Calculated properties

rock salt lanthanum monoantimonide (space group Fm3̄m), neutral lanthanum-site vacancy, 32-atom supercell
functional: DFT (PBEsol)
near-Fermi-level density of states (DOS, window half-width ≈ 0.4 eV): 0.365 states/eV per atom

B1 lead monosulfide, lithium substitutional on lead, 1-in-16 replacement
functional: optB88-vdW
calculated largest eigenvalue gap in the neighborhood of the Fermi level: 0.281 eV
calculated gap between the highest occupied and lowest unoccupied levels: 0.000 eV
lab value: undoped PbS (Fm-3m): band gap = 0.41 eV (powder, diffuse reflectance)

tetragonal ordered Zn₀.₅Cd₀.₅Te (space group I4̄2d), (110) face, 6.7 Å thick
functional: PBE0@PBE
E_vac − E_VBM: 6.08 eV

monoclinic ordered Mg₀.₅Zn₀.₅O (space group C2/m), gold substitutional on zinc (site 2 of 2), 1-in-6 replacement
functional: r²SCAN0
calculated largest eigenvalue gap in the neighborhood of the Fermi level: 2.909 eV
calculated gap between the highest occupied and lowest unoccupied levels: 2.909 eV
net μ_spin per cell: 1 μ_B
maximum local spin moment: 0.526 μ_B
lab value: Mg0.5Zn0.5O (alloy): band gap = 4.5 eV (film)

ZB indium monoarsenide, neutral arsenic-site vacancy, 32-atom cell, As-rich growth conditions
functional: DFT (PBEsol)
defect formation enthalpy ΔH_f: 2.59 eV

tetragonal W₄BO (space group I4̄m2), (100) face, 6.5 Å thick
functional: DFT-LDA
calculated energy gap: 0.00 eV

hexagonal dilithium peroxide, (112̄0) face, 7.9 Å thick
functional: rSCAN
E_vac − E_VBM: 4.90 eV

monoclinic In₂Ga₂AlP₅ (space group Cm), neutral antisite aluminum on the phosphorus sublattice (next to 4 In), 30-atom cell, μ_i = μ_i(pure element)
functional: PET-OMat-S+D3(BJ) (machine-learned potential)
defect formation enthalpy ΔH_f: 2.56 eV

rhombohedral ordered Mg₀.₂₅Zn₀.₇₅O (space group R3̄m), (112̄0) face, 4.6 Å thick
functional: HSE03
remark: doubtful: the step to a band edge, which was taken from another method's bands, may not hold here
E_vac − E_VBM: 5.16 eV

monoclinic Sr₂PdZnSi₆ (space group Cm), (010) face, 8.8 Å thick
functional: PET-OMat-S (machine-learned potential)
γ_surf: 0.61 J/m²

9R Li (space group R-3m)
functional: MEAM (force field)
mean atomic volume: 21.3 Å3/atom
lab value: volume = 21.06 Å³/atom (20 K, diffraction)

Ni (space group Fm-3m), (111) surface, 9.9 Å film
functional: DFT-LDA
nearest-neighbor distance averaged over all atoms: 2.406 Å
extent of the slab's atomic coordinates along the surface normal: 7.858 Å
smallest interatomic separation: 2.403 Å